Experimentally, KLuW2O8 (C2/c) has a volume of 12.85 Å³/atom (293 K, diffraction).
Q: What does PBE give for α-potassium lutetium tungstate?
A: The cell volume per atom is 13.4 Å^3/atom.

Experimentally, Tl6SI4 (P4/mnc) has a volume of 36.69 Å³/atom (293 K, diffraction).
Task: estimate the PBEsol result for Tl₆SI₄ (P4/mnc).
Answer: cell volume per atom 35.6 Å^3/atom

Measurements on FeGa3 (P42/mnm) find a volume of 16.12 Å³/atom (diffraction).
Task: estimate the r2SCAN+D4 result for iron trigallide (P4₂/mnm).
Answer: cell volume per atom 15.3 Å^3/atom

Task: estimate the RPBE result for tetragonal barium tungstate.
Answer: polycrystalline shear modulus G 19.7 GPa, E_iso 51.7 GPa, Poisson coefficient ν in the isotropic approximation 0.312, single-crystal elastic constant C11 75.6 GPa, single-crystal elastic constant C12 35.4 GPa and single-crystal elastic constant C13 31.9 GPa

When MnP4 (P-1) is measured, a = 5.861, b = 5.104, c = 5.836 Å (diffraction, on the paper's own axes).
Task: estimate the HSE06+D3 result for 2-manganese tetraphosphide (P1̄).
Answer: lattice constant a 5.011 angstrom, length of lattice vector b 5.707 angstrom, c lattice constant 5.757 angstrom, lattice angle α 107.50 deg, unit-cell angle β 115.97 deg and unit cell angle ∠(a, b) 93.92 deg

Experiment gives NiCl2 (R-3m) a = 3.483, c = 17.4 Å (diffraction).
Q: What does r2SCAN+D4 give for CdCl2-type nickel chloride?
A: The lattice constant a is 3.456 angstrom and the c lattice constant is 17.316 angstrom.

In the lab, SrCl2 (Fm-3m) shows a = 6.99 Å (CaF2 type).
Q: What does r2SCAN+D4 give for fluorite-type SrCl2 (Fm-3m)?
A: The lattice constant a is 6.969 angstrom.

In the lab, Li2PbGeS4 (I-42m) shows a = 6.522, c = 7.76 Å (tetragonal, 173 K).
Task: estimate the PBEsol result for Li2PbGeS4 (I-42m).
Answer: lattice constant a 6.499 angstrom